First-principles data

Experimentally, GaN (P63mc) has a transverse speed of sound of 4.44 km/s (from the single-crystal elastic constants) and a Debye temperature of 600 K (298 K). Experimentally, GaN (wurtzite, P63mc) has a Poisson's ratio of 0.23 and a longitudinal speed of sound of 8 km/s.
Q: What does r2SCAN give for rock-salt gallium(III) nitride (Fm3̄m, #225)?
A: The Poisson's ratio νH in the Hill approximation is 0.226, the longitudinal wave speed cL in a polycrystal is 7.939 km/s, the aggregate shear-wave velocity VS is 4.723 km/s and the Debye characteristic temperature from elastic data is 737.0 K.

Task: estimate the HISS result for PtSBr₂ (P2₁/m, #11) (-2% biaxial strain in the (100) plane).
Answer: calculated E_gap 2.56 eV

Task: estimate the PBEsol result for LaScSi (I4/mmm, #139).
Answer: ΔEf -0.64 eV per atom

Task: estimate the HSE06 result for In₂GeCl₂Br₂ (Immm, #71).
Answer: calculated direct band gap 2.524 eV

Task: estimate the r2SCAN result for InSn (P4/mmm, #123).
Answer: lowest zone-center optical phonon frequency (negative if imaginary) -25.90 1/cm

Q: What does PBEsol give for Pb₄SnSe₂Te₃ (R3m, #160) (-1.5% biaxial strain in the (0001) plane)?
A: The total energy per atom referenced to zero strain is 3.016 meV/atom and the average of the two in-plane principal stresses (tension taken as positive) is -1.021 GPa.

Q: What does optB88-vdW give for Co2HfSi2 (I4/mmm)?
A: The cell volume per atom is 13.4 Å^3/atom.

Task: estimate the HSE06 result for PdLiIn₂ (Fm3̄m, #225).
Answer: cell volume per atom 17.5 Å^3/atom

Q: What does TM give for RuTiAl (I4mm, #107) (+6.75% shear strain between [110] and [001])?
A: The net spin moment is 0.23 Bohr magnetons per atom.

Task: estimate the MACE-MPA-0 (machine-learned potential) result for Cd₂Si₂PSbAs₂ (C2, #5).
Answer: bulk elastic modulus 59 GPa

In the lab, unstrained Ba2LaTaO6 (phase not stated) shows a static permittivity of 37.1 (ceramic, microwave frequency).
Q: What does PBEsol give for Ba₂LaTaO₆ (C2/m, #12) (-3% biaxial strain in the (001) plane)?
A: The static k value is 31.7.

Q: What does LDA give for SrScPO (Pmc2₁, #26)?
A: The ΔEf is -2.33 eV per atom.

Task: estimate the SOGGA result for BeMg₃Se₄ (R3m, #160).
Answer: effective mass of electrons 0.19 m0

Task: estimate the AM05 result for La₅SbP₄ (Immm, #71).
Answer: calculated E_gap 0.00 eV

Task: estimate the rVV10 result for InGaSb (P6₃/mmc, #194).
Answer: density of states within about 0.4 eV of the Fermi energy 0.434 states/eV per atom and frequency of the highest optical mode at Γ in the computed cell 116.1 1/cm

Task: estimate the PET-OMAD-S (machine-learned potential) result for Y₃MgPt₄Sb₄ (P4̄3m, #215).
Answer: bulk elastic modulus 103 GPa

Q: What does PBEsol give for Sc3AlN4 (Pm-3m) (at 4 GPa)?
A: The lowest zone-center optical phonon frequency (negative if imaginary) is 82.21 1/cm.

Q: What does PBEsol give for BeNaAgSiSe₄ (I4̄, #82) (-2.4% uniaxial strain along [110], other dimensions held)?
A: The static k value is 9.4.

Q: What does PBEsol+DMFT give for Pd6Te3Se (R3)?
A: The largest paramagnetic-state d-shell local moment at long times is 0.025 μB, the highest instantaneous on-site magnetic moment of the d electrons is 0.757 μB and the QP mass enhancement is 1.047.

Task: estimate the GAM result for NaIrSe₂ (P3̄m1, #164).
Answer: directionally averaged hole effective mass (harmonic mean) 1.094 m0, shear modulus (VRH average) 28.93 GPa, E_Hill 73.31 GPa, elastic constant C11 126.2 GPa and elastic constant C12 37.09 GPa

Task: estimate the PET-OMat-S (machine-learned potential) result for Ba₂Cu₂MnO₂Se₂ (I4/mmm, #139) (remark: without LO-TO splitting).
Answer: highest Γ-point phonon frequency 424 1/cm

Task: estimate the EAM (force field) result for TaNi₅ (F4̄3m, #216) (remark: without LO-TO splitting).
Answer: highest Γ-point phonon frequency 463 1/cm

Q: What does PBEsol give for Au2TeSe (Cmc21)?
A: The aggregate shear-wave velocity VS is 1.034 km/s and the Debye characteristic temperature from elastic data is 119.8 K.

Q: What does r2SCAN give for PtCoO₂ (R3̄m, #166) (-1.5% biaxial strain in the (10-10) plane)?
A: The total energy per atom referenced to zero strain is 8.742 meV/atom and the average of the two in-plane principal stresses (tension taken as positive) is -9.365 GPa.

Task: estimate the MEAM (force field) result for FeCoNi₄ (Pmm2, #25).
Answer: cell volume per atom 11.2 Å^3/atom

Q: What does MACE-MPA-0 (machine-learned potential) give for Y₂AgAuTe (P6̄m2, #187) (at 6 GPa)?
A: The lowest zone-center optical phonon frequency (negative if imaginary) is 45.67 1/cm.

Task: estimate the PBEsol result for Hf₃TaTi₆Ir₂ (R3m, #160).
Answer: cell volume per atom 17.1 Å^3/atom

When unstrained BP (zinc blende, F-43m) is measured, the highest zone-centre phonon is 794 cm⁻¹ (300 K, Raman scattering).
Task: estimate the PBEsol result for cubic boron monophosphide (-0.8% uniaxial strain along [001]) (remark: without LO-TO splitting).
Answer: highest Γ-point phonon frequency 815 1/cm

Task: estimate the BEEF-vdW result for BaRhSi3 (Fmm2).
Answer: cell volume per atom 19.6 Å^3/atom

Q: What does HSE06 give for Ag₂SnSb (Fm3̄m, #225)?
A: The ΔEf is 0.15 eV per atom.

Task: estimate the SevenNet-l3i5 (machine-learned potential) result for MoCu₂Al (P4/mmm, #123).
Answer: elastic constant C44 105.7 GPa, Poisson's ratio νH in the Hill approximation 0.318, longitudinal wave speed cL in a polycrystal 5.437 km/s, aggregate shear-wave velocity VS 2.808 km/s and Debye characteristic temperature from elastic data 391.6 K

Q: What does revTPSS give for SnHfS2Se2 (P3m1) (remark: doubtful: it includes the strain energy of another functional's geometry)?
A: The ΔEf is -0.97 eV per atom.